Simulation summary

Formula  Space group  System  Method  Remark  Result  measured
orthorhombic Ru4CoNiAl6  Cmmm  -  DFT (PBEsol)  -  net magnetic moment μ 0.04 μ_B/atom  -
face-centered cubic Pd  -  -  SCAN  -  atomic volume 14.9 Å³/atom  volume = 14.75 Å³/atom (diffraction)
Ni2MnGa  -  film with its surfaces parallel to the (100) planes, about 8 Å thick ({110} on the underlying tetragonal axes), with Sc for the outermost Mn  r2SCAN meta-GGA  -  mean density of states in a window of roughly ±0.2 eV centred on E_F 0.550 states/eV per atom; spin polarization P close to the Fermi level -13.46 %; maximum atom-resolved spin moment 3.506 Bohr magnetons  -
monoclinic HfZr2SnS8  Cm  -  PBE+D3(BJ)  -  directionally averaged hole effective mass (harmonic mean) 0.638 m₀  -
rhombohedral BiAlO3  R3c  (11-20) surface, 10.8 Å film  MS2  doubtful: it includes the strain energy of another functional's geometry  E_surf 1.41 J m-2  -
Ge5Si3  Cm  neutral Si-on-Ge antisite (site 4 of 10), 32-atom cell  r2SCAN0  -  calculated largest energy gap near the Fermi level 1.557 eV; calculated electronic gap between occupied and empty levels 1.557 eV  -
monoclinic ZrGeSi4N8  C2/m  -  DFT (PBE)  doubtful: it includes the strain energy of another functional's geometry  heat of formation -0.63 eV atom⁻¹  -
half-Heusler TiPtGe  -  -  WC  -  calculated largest energy gap near the Fermi level 0.861 eV; calculated electronic gap between occupied and empty levels 0.861 eV  -
orthorhombic ordered MoAs0.5P0.5  Pmn21  -  MACE-MPA-0 (machine-learned potential)  -  atomic volume 15.4 Å³/atom  -
tetragonal ordered Ge0.5Si0.5O2(001)  P-421m  11.1 Å film  DFT (PBE)  -  EA 5.39 eV  -
trigonal Bi6Te5Se  P3m1  neutral vacancy on the bismuth sublattice (VBi) (site 6 of 6), 36-atom cell  PBE+D3(BJ)  doubtful: the moment doesn't fit the electron count, so bands are partly filled on this k-mesh  net magnetic moment of the simulation cell (spin only) 0.875 Bohr magnetons; maximum atom-resolved spin moment 0.080 Bohr magnetons  -
MnP-type NiSi  Pnma  silicon-site germanium (GeSi), 25% Ge  DFT-LDA  -  mean density of states in a window of roughly ±0.4 eV centred on E_F 0.285 states/eV per atom  -
monoclinic ordered CuSe0.5S1.5  Pm  -  DFT (PBE)  -  heat of formation -0.09 eV atom⁻¹  -
SnGe4Si  P3m1  neutral Cu interstitial, 54-atom cell, from the pure elements  DFT (PBE)  doubtful  defect formation enthalpy ΔH_f 1.21 eV  -
trigonal CdNiO2(11-20)  P3m1  9.8 Å film  DFT-LDA  -  net magnetic moment μ 0.48 μ_B/atom  -
orthorhombic SrPbHfTiO6  Pmmm  -  DFT (PBEsol)  -  atomic volume 12.9 Å³/atom  -